At the GGA-PBEsol level, NbFe5 (space group F-43m) (at 6 GPa) shows a magnetic moment of 1.40 μ_B/atom.
According to r²SCAN, BaPbCl₄ (space group No. 123) has a CBM effective mass of 0.46 m₀.
At the r²SCAN level, ZnInF₆ (space group No. 148) shows a volume of 13.4 Å³/atom.
At the r²SCAN level, corundum-type Ti₂O₃ (space group No. 167) shows a volume of 10.3 Å³/atom. When it is measured, the volume is 10.44 Å³/atom (diffraction).
According to GGA-PBEsol, MgCdZnTe₃ (space group No. 160) has a calculated lowest direct band-gap energy E_dir of 1.012 eV.
According to r²SCAN, RhPdO₂ (space group No. 166) ([112̄0] axis strained uniaxially by -1%) has a volume of 12.0 Å³/atom.
According to optB86b-vdW, IrRh₂Te₃S₆ (space group No. 12) has an electronic density of states near the Fermi level (within about 0.4 eV) of 0.316 states/eV per atom.
According to HSE, MgZnRh2N2 (space group P4/mmm) has a volume of 11.9 Å³/atom.